Calculated properties

Experimentally, unstrained FeSi2 (Cmce) has a density of 5.06 g/cm³ (X-ray). Within r²SCAN, iron disilicide [Fm3̄m] ((001) in-plane biaxial strain of +3.6%) is found to have a density of 4.754 g/cm³, a mean distance to the nearest neighbour of 2.337 Å, a shortest distance from Si to its first shell of neighbours of 2.337 Å, a longest distance from Si to its first shell of neighbours of 2.337 Å and a strain normal to the (001) plane of -4.423 %.
Zr₃GeO₈ [C2/m] was studied in r²SCAN, where its density equals 5.502 g/cm³, its mean distance to the nearest neighbour equals 1.981 Å, its lattice constant a equals 9.419 Å, its lattice constant b equals 6.360 Å, its lattice constant c equals 4.779 Å and its β of the conventional cell equals 90.19 °.
Experimentally, BaZrN2 (P4/nmm) has a = 4.161, c = 8.392 Å (powder, diffraction). BaZrN2 [P4/nmm] was studied in r²SCAN, where its density equals 5.831 g/cm³, its mean distance to the nearest neighbour equals 2.236 Å, its lattice constant a equals 4.170 Å, its lattice constant c equals 8.403 Å and its mean distance from the Zr site to its 5 nearest neighbours equals 2.167 Å.
In experiments on SiP (Cmc21), the density is 2.4 g/cm³ (powder). Within r2SCAN+D3(BJ), silicon monophosphide [P6₃mc] is found to have a density of 2.775 g/cm³, a lattice constant a of 4.038 Å and a lattice constant c of 5.004 Å.